Calculated properties

Crystal & Space group & Case & Method & Remark & Atomic volume [Å^3/atom] & lab value \\
\hline
Sc$_{2}$TaCo & Imm2 & (010) in-plane biaxial strain of +1% & DFT-HSE06 & - & 18.4 & - \\
TiSiO4 & I-4m2 & - & MACE-MPA-0 (machine-learned potential) & - & 10.3 & - \\
Ir$_{2}$NiAg$_{3}$ & C2/m & - & DFT-PBEsol & - & 14.6 & - \\
Mn$_{2}$FePb$_{3}$ & Cmmm & - & DFT-r2SCAN & doubtful & 22.3 & - \\
Fe$_{5}$Co$_{2}$Ni & R3m & - & MEAM (force field) & - & 11.5 & - \\
PbGeAs2 & I-42d & at 2 GPa & TM & doubtful: it relaxed to a cell whose proportions differ from the given one's by over 8% & 23.8 & - \\
SiP & Pnnm & under an applied pressure of 8 GPa & DFT-r2SCAN & - & 16.2 & SiP (Cmc21) at ambient pressure: volume = 20.64 Å³/atom (293 K, diffraction) \\
Fe$_{2}$S$_{3}$N & Cc & - & DFT-r2SCAN & - & 11.9 & - \\
Ti4PbSiN2 & P2/m & - & DFT-HSE06 & - & 13.6 & - \\
AuAg & Pm-3m & - & DFT-PBEsol & - & 16.9 & - \\
MoFe$_{2}$Ni$_{5}$ & I4/mmm & - & PET-OMat-S (machine-learned potential) & - & 11.6 & - \\
Y$_{2}$Mo$_{2}$O$_{7}$ & Fd$\bar{3}$m & ε_[001] = +0.8%, uniaxial & DFT-PBEsol & - & 12.1 & unstrained Y2Mo2O7 (Fd-3m): volume = 12.17 Å³/atom (diffraction) \\
CdZn$_{2}$HgSe$_{3}$Te & Cm & 50% unlike-species pairs, Cm ordering & DFT-HSE06 & - & 27.5 & - \\
G-phase MnAl$_{12}$ & - & under an applied pressure of 10 GPa & DFT-r2SCAN & - & 14.4 & - \\
Zr3VIn2C2 & P3m1 & - & DFT-r2SCAN & - & 17.1 & - \\
Sc$_{2}$TiAs$_{3}$ & I4/mmm & - & SCAN+rVV10 & - & 19.1 & - \\